DFT results

crystal  symmetry  case  functional  remark  result  observed
GaAl2As3  Cm  -  r2SCAN-L  -  hole effective mass (harmonic mean over directions) 0.223 m_e  -
BiSbTe  Pnma  Sn substituting for Sb, 1 in 8  r²SCAN  -  ΔE$_{sub}$ 0.53 eV  -
tetragonal CaSc$_4$Pd$_5$  P4/mmm  -  PET-MAD-S 1.6 (machine-learned potential)  -  incompressibility 86 GPa  -
ZrRuFeSn  F-43m  (110) surface, 4.4 Å film  HSE  doubtful: this k-mesh is coarse for a metal  WF 3.73 eV  -
cubic ScIrCoSn  F$\bar{4}$3m  -  GGA-PBEsol  -  incompressibility 175 GPa  -
tetragonal ZrMnPt$_2$  I4/mmm  (100) facet, 6.0 Å slab  HSE  doubtful: it includes the strain energy of another functional's geometry  surface energy per unit area 1.71 J m-2  -
orthorhombic ZnHg$_3$Te$_4$  Pmn2$_1$  -  DFT-LDA  -  calculated band gap 0.00 eV  -
monoclinic Na$_2$Li$_2$IrO$_4$  C2/m  -  MACE-MPA-0 (machine-learned potential)  without LO-TO splitting  top zone-centre optical mode 556 cm-1  -
monoclinic In$_3$Au$_6$BiSb$_2$  Cm  -  GGA-PBEsol  -  density of electronic states g(E) within roughly 0.4 eV on either side of the Fermi level 0.362 states/eV per atom; energy relative to the composition-weighted average of InAu$_2$Sb and InAu$_2$Bi in their R3m forms 1.521 meV per atom  -
monoclinic ScNbO$_4$  C2/m  (110) facet, 7.4 Å slab  HISS+SOC  -  IP 8.69 eV  -
trigonal ScTi$_7$In$_2$C$_4$P$_2$  P3m1  dopant pair: middle  HSE  -  density of electronic states g(E) within roughly 0.4 eV on either side of the Fermi level 0.367 states/eV per atom  -
trigonal Cd$_3$HgS$_2$Te$_2$  P3m1  (11$\bar{2}$0) facet, 6.5 Å slab  AM05  -  IP 5.50 eV  -
rock-salt InAs  Fm-3m  -  GGA-PBEsol  -  volume per atom 22.6 Å3/atom  InAs (F-43m): volume = 27.79 Å³/atom (diffraction)
orthorhombic Pb$_5$Sn$_3$S$_4$Se$_4$  Pmm2  point defect Al$_\text{Sn}$ (site 3 of 3), 1 of 6 replaced  HSE  doubtful: it includes the strain energy of another functional's geometry  ΔE$_{sub}$ 0.14 eV  -
tetragonal Ni$_4$ZnAl$_3$  P4/mmm  (110) facet, 4.0 Å slab  HSE  -  WF 4.59 eV  -
rhombohedral ZrTi$_2$V$_2$N$_5$  R$\bar{3}$m  point defect F$_\text{N}$ (next to 6 V), 1 of 20 replaced  r²SCAN  doubtful  spin polarization near the Fermi level 11.55 %; net spin magnetisation per cell 1.401 μ_B; maximum local spin moment 1.530 μ_B  -
tetragonal ScRuCoP$_2$  I$\bar{4}$m2  -  DFT-LDA  -  calculated band gap 0.00 eV  -
rhombohedral CuPtF$_6$  R$\bar{3}$  (10$\bar{1}$0) facet, 5.8 Å slab  DFT-LDA  -  IP 8.78 eV  -
tetragonal Sc$_2$AsSb  P4/mmm  -  r²SCAN  -  density of electronic states g(E) within roughly 0.4 eV on either side of the Fermi level 0.132 states/eV per atom  -
trigonal Pt$_2$NiCuAl$_6$  P3m1  (11$\bar{2}$0) facet, 8.3 Å slab  HSE  -  WF 4.84 eV  -
rhombohedral Mg$_4$SeTe$_3$  R3m  point defect As$_\text{Se}$, 1 of 4 replaced  GGA-PBEsol  -  net spin magnetisation per cell 1 μ_B; maximum local spin moment 0.246 μ_B  -
tetragonal Rb$_2$WClI$_4$Br  I4mm  -  PET-MAD-S 1.6 (machine-learned potential)  -  formation energy -1.11 eV atom⁻¹  -
tetragonal Nb$_3$Si$_2$  P4/mbm  point defect Cd$_\text{Si}$, 1 of 12 replaced  r2SCAN+D3(BJ)-ATM  -  density of electronic states g(E) within roughly 0.4 eV on either side of the Fermi level 0.499 states/eV per atom  -
rhombohedral Ca$_3$MnNiO$_6$  R$\bar{3}$c  point defect Sn$_\text{Mn}$, 1 of 4 replaced  r2SCAN+rVV10  not the ground state  net spin magnetisation per cell 17 μ_B; maximum local spin moment 2.572 μ_B  -